DFT (r2SCAN) run on BaPdZnAl (R3m) finished: lattice constant a = 4.387 Å, lattice constant c = 17.91 Å
DFT (r2SCAN) run on La2Sb (I4/mmm), (1 0 0) face, 9.1 Å film finished: surface energy = 0.84 J/m²
N12 run on Na2Li3SbO5 (Cm) finished: energy of mixing from Li5SbO5 and Na5SbO5 in the C2/m structure = 58.54 meV/atom
DFT (r2SCAN) run on BaHf2O5 (C2/m), P substituting for O (site 5 of 8), 1 in 30 finished: theoretical widest gap near the Fermi level = 1.234 eV, theoretical gap between filled and empty levels = 1.132 eV
DFT (PBEsol) run on HfZr3SiC2 (Cmcm) finished: energy of formation = -0.87 eV per atom
hybrid DFT (HSE06) run on Rh4InSn6 (I-42m), (0 0 1) face, 9.7 Å film finished: theoretical band gap = 0.00 eV
optPBE-vdW run on MgZn2Te3 (Cc), (010) surface, 13.2 Å film finished: electron affinity = 3.69 eV
PET-OMat-S (machine-learned potential) run on Ni3Sb2As2 (P21/c), (0 1 0) face, 12.7 Å film finished: surface energy = 0.73 J/m²
DFT (r2SCAN) run on Ga8TeSe3S4 (Cm) (remark: doubtful: it includes the strain energy of another functional's geometry) finished: energy of formation = -0.69 eV per atom
DFT (PBEsol) run on hexagonal Li3Sb finished: volume = 19.3 Å³ per atom [lab value: volume = 19.88 Å³/atom (diffraction)]
PET-MAD-S 1.6 (machine-learned potential) run on La4Pt3Ag (Pmm2), zinc substitutional on silver (ZnAg), 1 in 4 finished: substitution energy = -0.21 eV
DFT (PBEsol) run on Ta7V6 (R-3m) finished: density of states within about 0.4 eV of the Fermi level = 1.017 states/eV per atom, shear modulus (Hill average) = 53.98 GPa, Young's modulus (Hill average) = 149.2 GPa, elastic constant C11 = 280.1 GPa, elastic constant C12 = 175.7 GPa, elastic constant C13 = 172.2 GPa